{"compound": "CsCl-type MgLa", "method": "r2SCAN meta-GGA", "lattice constant a [Å]": 3.979, "density [g/cm³]": 4.301, "mean distance to the nearest neighbour [Å]": 3.446, "experimental value": "a = 3.973 Å (CsCl type)"}
{"compound": "PbCd3SeTe3", "space_group": "Pmm2", "system": "+0.5% isotropic strain within the (001) plane", "method": "HSE06 hybrid DFT", "lattice constant a [Å]": 4.734, "lattice constant b [Å]": 9.299, "lattice constant c [Å]": 6.658, "density [g/cm³]": 5.701, "mean distance to the nearest neighbour [Å]": 2.798, "shortest distance from Se to its first shell of neighbours [Å]": 2.695}
{"compound": "C7H8N2O2", "space_group": "Cc", "method": "HSE06+D3", "lattice constant a [Å]": 10.71, "lattice constant b [Å]": 11.45, "lattice constant c [Å]": 7.536, "density [g/cm³]": 1.458, "mean distance to the nearest neighbour [Å]": 1.142, "β of the conventional cell [°]": 131.4, "experimental value": "b = 11.63 Å (single crystal, 150 K, single-crystal X-ray diffraction, on the paper's own axes)"}
{"compound": "CoPt2Cu2Al", "space_group": "Fmm2", "system": "pressurized to 12 GPa", "method": "DFT (PBEsol)", "lattice constant a [Å]": 4.576, "lattice constant b [Å]": 7.670, "lattice constant c [Å]": 8.616, "density [g/cm³]": 13.25, "mean distance to the nearest neighbour [Å]": 2.365, "shortest distance from Pt to its first shell of neighbours [Å]": 2.505}
{"compound": "RuAgF6", "space_group": "P-31c", "system": "at 5 GPa", "method": "HSE06 hybrid DFT", "lattice constant a [Å]": 5.040, "lattice constant c [Å]": 9.760, "density [g/cm³]": 4.995, "mean distance to the nearest neighbour [Å]": 1.918, "shortest distance from F to its first shell of neighbours [Å]": 1.850, "longest distance from F to its first shell of neighbours [Å]": 1.850}
{"compound": "Ta3Ge", "space_group": "I-4", "system": "-1.5% isotropic strain within the (001) plane", "method": "r2SCAN meta-GGA", "lattice constant a [Å]": 10.21, "lattice constant c [Å]": 5.231, "density [g/cm³]": 15.01, "mean distance to the nearest neighbour [Å]": 2.602, "shortest distance from Ge to its first shell of neighbours [Å]": 2.587, "longest distance from Ge to its first shell of neighbours [Å]": 2.903, "experimental value": "unstrained Ta3Ge (Fe3P type, I-4): density = 14.83 g/cm³ (X-ray density, X-ray powder diffraction); unstrained Ta3Ge (high-temperature, Fe3P type, I-4): a = 10.36, c = 5.16 Å"}
{"compound": "CeSi", "space_group": "Pnma", "system": "+1.6% uniaxial strain along [010]", "method": "DFT (PBEsol)", "lattice constant a [Å]": 8.030, "lattice constant b [Å]": 3.896, "lattice constant c [Å]": 5.730, "density [g/cm³]": 6.232, "mean distance to the nearest neighbour [Å]": 2.734, "shortest distance from Ce to its first shell of neighbours [Å]": 2.997, "experimental value": "CeSi (Pnma): a = 8.3, b = 3.955, c = 5.952 Å (diffraction, on the paper's own axes); unstrained CeSi (Pnma): density = 5.67 g/cm³ (X-ray density)"}
{"compound": "Co2CrGaO6", "space_group": "R3", "system": "-0.8% isotropic strain within the (0001) plane", "method": "DFT (PBEsol)", "lattice constant a [Å]": 4.818, "lattice constant c [Å]": 13.28, "density [g/cm³]": 6.263, "mean distance to the nearest neighbour [Å]": 1.898, "shortest distance from Cr to its first shell of neighbours [Å]": 1.918, "longest distance from Cr to its first shell of neighbours [Å]": 1.960}
{"compound": "VCrGaC", "space_group": "P63mc", "method": "r2SCAN meta-GGA", "lattice constant a [Å]": 2.896, "lattice constant c [Å]": 12.52, "density [g/cm³]": 6.744, "mean distance to the nearest neighbour [Å]": 2.139}
{"compound": "Cu2MnSiS3Se", "space_group": "Cm", "system": "pressurized to 2.5 GPa", "method": "HSE06 hybrid DFT", "lattice constant a [Å]": 7.658, "lattice constant b [Å]": 7.634, "lattice constant c [Å]": 6.405, "density [g/cm³]": 4.232, "mean distance to the nearest neighbour [Å]": 2.220, "shortest distance from Se to its first shell of neighbours [Å]": 2.256}
{"compound": "Sc3GaAl2N6", "space_group": "Cm", "system": "-1.6% uniaxial deformation along [001]", "method": "r2SCAN meta-GGA", "lattice constant a [Å]": 11.40, "lattice constant b [Å]": 3.381, "lattice constant c [Å]": 7.574, "density [g/cm³]": 3.922, "mean distance to the nearest neighbour [Å]": 1.957, "shortest distance from Sc to its first shell of neighbours [Å]": 2.027}
{"compound": "L21 Ni2MnSb", "method": "DFT (PBEsol)", "lattice constant a [Å]": 5.969, "density [g/cm³]": 9.184, "mean distance to the nearest neighbour [Å]": 2.585, "experimental value": "a = 6.027 Å (L2_1 Heusler austenite)"}
{"compound": "Ir7Pt", "space_group": "Fmm2", "system": "+3% uniaxial deformation along [001]", "method": "r2SCAN meta-GGA", "lattice constant a [Å]": 5.442, "lattice constant b [Å]": 8.841, "lattice constant c [Å]": 9.758, "density [g/cm³]": 21.79, "mean distance to the nearest neighbour [Å]": 2.709, "shortest distance from Pt to its first shell of neighbours [Å]": 2.721}
{"compound": "Mo4SSe3Te4", "space_group": "Cm", "system": "pressurized to 4 GPa", "method": "r2SCAN+rVV10", "lattice constant a [Å]": 26.76, "lattice constant b [Å]": 3.361, "lattice constant c [Å]": 5.813, "density [g/cm³]": 7.569, "mean distance to the nearest neighbour [Å]": 2.548, "shortest distance from S to its first shell of neighbours [Å]": 2.393}
{"compound": "EuAg2Si2", "space_group": "I4/mmm", "system": "-1.6% biaxial strain in the (110) plane", "method": "DFT (PBEsol)", "lattice constant a [Å]": 4.209, "lattice constant c [Å]": 10.34, "density [g/cm³]": 7.690, "mean distance to the nearest neighbour [Å]": 2.564, "shortest distance from Eu to its first shell of neighbours [Å]": 3.143, "longest distance from Eu to its first shell of neighbours [Å]": 3.333, "experimental value": "unstrained EuAg2Si2 (I4/mmm): a = 4.309, c = 10.49 Å (diffraction)"}
{"compound": "TaSn2PtS8", "space_group": "P2/m", "system": "-1% isotropic strain within the (001) plane", "method": "r2SCAN+rVV10", "lattice constant a [Å]": 6.139, "lattice constant b [Å]": 3.550, "lattice constant c [Å]": 11.70, "density [g/cm³]": 5.665, "mean distance to the nearest neighbour [Å]": 2.487, "shortest distance from Sn to its first shell of neighbours [Å]": 2.536}
{"compound": "GaAlNSb", "space_group": "Pmc21", "method": "r2SCAN meta-GGA", "lattice constant a [Å]": 3.714, "lattice constant b [Å]": 6.557, "lattice constant c [Å]": 6.044, "density [g/cm³]": 5.245, "mean distance to the nearest neighbour [Å]": 2.132}
{"compound": "NaTbO2", "space_group": "I41/amd", "method": "DFT (PBEsol)", "lattice constant a [Å]": 4.609, "lattice constant c [Å]": 10.27, "density [g/cm³]": 6.513, "mean distance to the nearest neighbour [Å]": 2.292, "experimental value": "a = 4.631, c = 10.374 Å (α-LiFeO2 type)"}
{"compound": "Hf2Ir2Co2InGa", "space_group": "P-4m2", "system": "P-4m2 site ordering, fraction of unlike pairs = 33%", "method": "DFT (PBEsol)", "lattice constant a [Å]": 4.556, "lattice constant c [Å]": 5.879, "density [g/cm³]": 14.21, "mean distance to the nearest neighbour [Å]": 2.686}
{"compound": "ordered Cd0.5Hg0.5S", "space_group": "Pna21", "method": "HSE06 hybrid DFT", "lattice constant a [Å]": 7.241, "lattice constant b [Å]": 8.354, "lattice constant c [Å]": 6.808, "density [g/cm³]": 6.083, "mean distance to the nearest neighbour [Å]": 2.550}
{"compound": "Cd3Hg2SeTe4", "space_group": "R3m", "method": "HSE06 hybrid DFT", "lattice constant a [Å]": 4.587, "lattice constant c [Å]": 56.09, "density [g/cm³]": 6.471, "mean distance to the nearest neighbour [Å]": 2.789}
{"compound": "Zr2Pt2Se5Te3", "space_group": "Pm", "system": "-1.6% uniaxial deformation along [100]", "method": "r2SCAN+rVV10", "lattice constant a [Å]": 6.190, "lattice constant b [Å]": 3.843, "lattice constant c [Å]": 12.65, "density [g/cm³]": 7.466, "mean distance to the nearest neighbour [Å]": 2.606, "shortest distance from Se to its first shell of neighbours [Å]": 2.541}
{"compound": "C14H22Cl2Cu2N4O2", "space_group": "P-1", "system": "pressurized to 4 GPa", "method": "r2SCAN+D3(BJ)", "lattice constant a [Å]": 3.699, "lattice constant b [Å]": 8.060, "lattice constant c [Å]": 12.42, "density [g/cm³]": 2.190, "mean distance to the nearest neighbour [Å]": 1.227, "shortest distance from N to its first shell of neighbours [Å]": 1.339}
{"compound": "SnPt2SSe5", "space_group": "P3m1", "system": "-3.6% isotropic strain within the (0001) plane", "method": "HSE06+D3", "lattice constant a [Å]": 3.574, "lattice constant c [Å]": 17.88, "density [g/cm³]": 7.855, "mean distance to the nearest neighbour [Å]": 2.508, "shortest distance from Se to its first shell of neighbours [Å]": 2.460, "longest distance from Se to its first shell of neighbours [Å]": 2.640}